Simulation summary

At the r2SCAN, harmonic level, 3R-copper indium oxide (remark: without LO-TO splitting) shows a top zone-centre optical mode of 671 cm⁻¹. In experiments on CuInO2 (R-3m), the highest zone-centre phonon is 678 cm⁻¹ (3-layer polytype, powder, Raman).
According to r2SCAN+U, with HSE06's ε∞, rutile MnF2 [P42/mnm] (remark: the highest polar mode's) has a TO(Γ) frequency of 360 cm⁻¹.